Compound	Space group	System	lab value	Functional	Remark	Result
NaLiSe2	P63/mmc	-	-	HSE06@PBE	-	calculated min. direct gap 1.391 eV
cubic AlF<sub>3</sub>	-	initial space group R32	AlF3 (R-3c): volume = 10.92 Å³/atom (diffraction)	r2SCAN meta-GGA	-	volume 11.8 A^3/atom
rutile TiO<sub>2</sub>	P4<sub>2</sub>/mnm	-	smallest direct gap = 3.2 eV (rutile)	GGA-PBE	-	calculated min. direct gap 1.883 eV
WSSe	P-6m2	-	-	GFN1-xTB (tight binding)	-	directionally averaged hole effective mass (harmonic mean) 1.162 m0
Ni9B2Si4	I-42m	-	-	GGA-PBE	-	calculated band gap on the k-point mesh, which may exceed the true gap (0 if below 0.1 eV) 0.00 eV
Sn3Ge3As8	R-3m	at 2 GPa	-	r²SCAN+D3(BJ)-ATM	-	DOS within ~0.4 eV of E<sub>F</sub> 0.484 states/eV per atom
ordered W<sub>0.5</sub>Mo<sub>0.5</sub>O<sub>3</sub>	-	two-dimensional structure, in-plane ε<sub>xx</sub> = ε<sub>yy</sub> = +2.4%	-	LDA+U	doubtful	electron affinity χ 7.67 eV
In<sub>2</sub>GaAs<sub>3</sub>	P3m1	-	-	r2SCAN meta-GGA	-	E<sub>f</sub> -0.39 eV/atom
wolframite-type GaTaO<sub>4</sub>	P2/c	-	-	GGA-PBEsol	doubtful	directionally averaged hole effective mass (harmonic mean) 2.068 m0
ordered Hf<sub>0.5</sub>Zr<sub>0.5</sub>N	Pmma	-	-	MACE-MPA-0 (machine-learned potential)	-	volume 12.0 A^3/atom
Mo<sub>2</sub>C	Pbcn	uniaxial [100] strain of +1.5%	-	GGA-PBE	-	volume 12.5 A^3/atom
L10 MnGa	P4/mmm	+0.5% biaxial strain in the (001) plane	-	DFT-LDA	-	DOS within ~0.2 eV of E<sub>F</sub> 0.473 states/eV per atom; average Fermi velocity 5.091 10⁵ m/s; degree of spin polarisation around E<sub>F</sub> -29.63 %; maximum spin magnetic moment on a single atom 2.663 Bohr magnetons
Li<sub>2</sub>TeO<sub>3</sub>	C2/c	(001) biaxial strain, ε = -1.2%	unstrained Li2TeO3 (C2/m): volume = 27.53 Å³/atom (diffraction)	PBE+D3(BJ)	-	volume 12.7 A^3/atom
SbNbS<sub>4</sub>	Cmmm	-	-	GGA-PBE	-	calculated bandgap energy 0.00 eV
VSnS<sub>4</sub>	Cmmm	in the NbSnS<sub>4</sub> lattice	-	SCAN	-	calculated bandgap energy 0.00 eV
SnCdTe<sub>2</sub>	R3m	[1-100]–[11-20] shear strain: +1.5%	-	PBE+D3(BJ)	-	strain energy 0.288 meV per atom; shear stress component 0.183 GPa